First-principles data

Compound  Symmetry  System  Theory  Remark  Calculated band gap [eV]  measured
rhombohedral strontium bismuth oxide SrBiO$_3$  No. 146  -  r2SCAN+D3(BJ)-ATM  -  2.37  -
Janus SnSSe  No. 156  +3% uniaxial strain along [11-20], other dimensions held  HSE06+D3(BJ)  -  1.55  SnSSe (alloy, P-3m1): band gap 1.59 eV (nanostructure, diffuse reflectance)
monoclinic YClBr$_2$  No. 12  +0.75% biaxial strain in the (001) plane  DD-r2SCANH  -  7.03  -
rhombohedral ordered Ca$_2$NCl$_{0.5}$I$_{0.5}$  No. 166  +2.4% biaxial strain in the (11-20) plane  HSE  -  3.17  -
orthorhombic ordered Mg$_{0.5}$Zn$_{0.5}$S$_{0.5}$Se$_{0.5}$  No. 25  at 1 GPa  DD-r2SCANH  -  3.84  -
rhombohedral chromium lead sulfide CrPbS$_2$  No. 166  -  HSE  -  0.00  -
orthorhombic VSi$_2$ (vanadium disilicide)  No. 70  -1.5% biaxial strain in the (100) plane, other dimensions held  HSE  -  0.00  unstrained VSi2 (P6222): band gap 0 eV (a metal, no gap)
orthorhombic CdLuNO  No. 51  on the lattice of MgLuNO  DD-RSH-CAM  -  2.37  -
trigonal In$_3$P$_2$N  No. 156  -  B3PW91  doubtful: the run may have ended in a false, metastable or unconverged electronic or spin state  0.32  -
monoclinic barium strontium zinc oxide BaSr$_2$Zn$_3$O$_6$  No. 5  at 1.5 GPa  BEEF-vdW  -  2.33  -
NaHO  Cmc21  -  evGW0@r2SCAN  -  7.17  -
trigonal ordered Mg$_{0.5}$Zn$_{0.5}$O  No. 164  at 10 GPa  SCAN+rVV10  -  2.84  Mg0.5Zn0.5O (alloy): band gap 4.5 eV (film)
ErSF  P4/nmm  -  HSE  not the ground state  0.00  -
monoclinic TaNO  No. 12  -  DD-r2SCANH  -  3.66  band gap 2.03 eV (powder, optical)
monoclinic Ba$_2$Ag$_5$BiSe$_2$S$_4$  No. 12  -  HSE  -  1.74  -
ferroelectric orthorhombic zirconia  -  -  HSE  -  5.52  ZrO2 (phase not stated): band gap 5.8 eV